DFT results

1. MgHg2Se2S (Cmc21): ensemble Monte Carlo (on r2SCAN's valleys corrected by HSE06) mean velocity of electrons over their first 50 nm at 100 kV/cm 3.29 10⁷ cm/s, drift velocity of electrons at 100 kV/cm 0.96 10⁷ cm/s
2. BiWSbO6 (C2): G0W0@r2SCAN (with r2SCAN's spin-orbit coupling added) calculated least direct gap by G0W0 with spin-orbit coupling 3.82 eV, calculated excess of the least direct gap over the band gap by G0W0 with spin-orbit coupling 0.24 eV
3. monoclinic Ni8Fe2Ge (31-1) surface (C2/m): r2SCAN meta-GGA surface energy 2.23 J/m²
4. orthorhombic TiGa2O5 (Cmcm): HSE06 hybrid DFT net moment 0.00 μB per atom
5. rhombohedral Ba8Sb10O27 (R3): r2SCAN with the gap of HSE06, with independent particles film's extinction coefficient k at 248 nm 0.76, film's refractive index n at 248 nm 2.34
6. orthorhombic AlAsO3 (Pnma): r2SCAN meta-GGA energy of formation -2.05 eV per atom
7. cubic CdAg4Gd (311) surface (F-43m): r2SCAN meta-GGA surface energy 1.07 J/m²
8. monoclinic Zr4HfN (C2/c): r2SCAN meta-GGA density 7.75 g/cm³, energy above competing phases 35 meV/atom, cohesive energy 6.33 eV/atom, states at Fermi level 0.62 per eV per atom
9. cubic WV4Ti (100) surface (F-43m): r2SCAN meta-GGA work function 3.69 eV
10. Li2Ni5O9 (P1), (011) surface: r2SCAN meta-GGA (remark: may be polar) surface energy 0.87 J/m²
11. Cu2HgSiSeS3 (Cm): HSE06 hybrid DFT calculated band gap 1.42 eV
12. tetragonal GaCu2BS4 (I-4): r2SCAN meta-GGA lattice thermal conductivity along a at 300 K by the Boltzmann equation in r2SCAN 6.73 W/(m K), lattice thermal conductivity along b at 300 K by the Boltzmann equation in r2SCAN 6.73 W/(m K), lattice thermal conductivity along c at 300 K by the Boltzmann equation in r2SCAN 7.14 W/(m K), free path beyond which half of the heat is carried at 300 K by the Boltzmann equation in r2SCAN 122.4 nm, mean lattice thermal conductivity with one isotope of each element at 300 K by the Boltzmann equation in r2SCAN 6.95 W/(m K), share of the heat-carrying phonons' scattering that is by four-phonon collisions at 300 K by the Boltzmann equation in r2SCAN 9.5 %
13. NaMo6Se8 (R-3): DFT (PBEsol) volume 20.2 Å³ per atom [expt.: volume = 20.66 Å³/atom (300 K, diffraction)]
14. B2 CdO: r2SCAN meta-GGA density 8.85 g/cm³, energy above competing phases 424 meV/atom, cohesive energy 2.79 eV/atom, states at Fermi level 0.06 per eV per atom [expt.: CdO (Fm-3m): density = 8 g/cm³; CdO (rocksalt, Fm-3m): cohesive energy = 3.2 eV per atom]
15. rutile SnO2: Kwant, on bands from HSE06 with spin-orbit coupling peak forward tunnelling current -5.7 log₁₀ of A/cm², tunnelling resistance at zero bias 3.97 log₁₀ of Ω cm², tunnelling current at a reverse bias of 0.3 V -3 log₁₀ of A/cm²
16. AgInSiTe4 (I-4): HSE06 hybrid DFT calculated least direct gap 2.13 eV
17. monoclinic ScTe5 (P2_1/c): r2SCAN meta-GGA energy of formation -0.47 eV per atom
18. ThRu2Si2 (I4/mmm): r2SCAN meta-GGA least Grüneisen parameter of a zone-centre line above 50 cm⁻¹ 0.90, highest zone-centre line's Grüneisen parameter 1.24, highest zone-centre line's slope with pressure 2.77 cm⁻¹ per GPa, highest vibration at Γ, without the longitudinal shift 386 cm⁻¹, highest Raman-active line's slope with pressure 2.77 cm⁻¹ per GPa, bulk modulus under hydrostatic pressure 172 GPa
19. CaFe2O4-type Al2MgO4 (001) surface: r2SCAN meta-GGA surface energy 1.18 J/m² [expt.: Al2MgO4 (spinel, Fd-3m): mean surface energy = 1.8 J/m² (surface enthalpy, derived indirectly, oxide melt solution calorimetry)]
20. rhombohedral GaCo4Ge3 (R3): r2SCAN meta-GGA largest atomic moment 0.89 μB, magnetisation 0.36 T, size of the spin polarisation at Fermi level 100 %, lead of parallel spins over the best other order 15 meV per magnetic atom
21. ZnBeO2 (Pna21), temperature: 300: r2SCAN meta-GGA lattice thermal conductivity along c at 300 K by the Boltzmann equation in r2SCAN 24.08 W/(m K), rise in the lattice thermal conductivity in r2SCAN at 300 K with one isotope of each element 5.0 %
22. monoclinic SnLa2Te (C2/c): Boltzmann equation in the hybrid HSE06 (remark: without scattering by electrons; metallic, and in good metals electrons carry most of the heat; the lattice part leaves out scattering by electrons, so may be too high) ratio of the best direction's lattice thermal conductivity to the worst's at 300 K by the Boltzmann equation in HSE06 1.16, lattice thermal conductivity in its worst direction at 300 K by the Boltzmann equation in HSE06 12.14 W/(m K), mean lattice thermal conductivity at 300 K by the Boltzmann equation in HSE06 13.20 W/(m K), mean lattice thermal conductivity in HSE06 at 300 K in grains of 20 nm 4.5 W/(m K)
23. CuAu-ordered GaSb0.5As0.5 (210) surface (P-4m2): r2SCAN+rVV10 surface energy 0.82 J/m²
24. OsAsP (P2/m), bands: hse06, direction: fastest, kelvin: 300, field: 100, length: 50, mass: 0.24: ensemble Monte Carlo (on r2SCAN's valleys corrected by HSE06, with an input set by hand) (remark: with an input chosen by hand) electron mobility along the field by Monte Carlo 420 cm²/(V s)